Calculated properties

Q: What does DFT-LDA give for an ultrathin sheet of MgSn2GeO4 (space group Pm) (1-layer slab)?
A: The calculated E_gap is 2.35 eV.

Q: What does vdW-DF2 give for the (11-20) surface of CuCrS2 (copper chromium disulfide) (space group R3m) (d_slab = 6.9 Å)?
A: The largest on-site spin moment is 3.080 μB.

Q: What does hybrid DFT (HSE06) give for an ultrathin sheet of SnGeS3 (space group P21/c) (2 ML)?
A: The calculated Eg (direct) is 2.347 eV.
Experiment gives bulk SnGeS3 (P21/c) a band gap of 2.23 eV.

Q: What does DFT-LDA give for Si substituting for Al in a sheet of AlCl3 (1 in 8)?
A: The net spin magnetic moment per cell is 1 μB and the largest on-site spin moment is 0.281 μB.

Q: What does WC give for a (101) film of BaMn2P2 (about 7 Å thick)?
A: The density of states within about 0.2 eV of the Fermi energy is 0.782 states/eV per atom, the spin polarization around the Fermi energy is -52.48 % and the largest on-site spin moment is 2.734 μB.

Q: What does DFT (r2SCAN) give for vanadium at the tin position in Cu2ZnSnS4 (CZTS) (space group I-4) (substituted fraction x = 1/4)?
A: The a-axis lattice constant is 5.377 Å, the lattice parameter c is 10.77 Å, the mean distance between the dopant and its 4 nearest neighbours is 2.279 Å and the change in average atomic volume is -1.790 %.

Task: estimate the DFT (r2SCAN) result for Mg6SbAs3 (space group R-3m).
Answer: formation energy -0.56 eV atom⁻¹

Q: What does DFT (PBEsol) give for magnesium at the aluminum position in InGaAlSb3 (space group P3m1) (substituted fraction x = 1/4)?
A: The a-axis lattice constant is 4.432 Å, the lattice parameter c is 10.95 Å, the mean distance between the dopant and its 4 nearest neighbours is 2.751 Å and the change in average atomic volume is 0.683 %.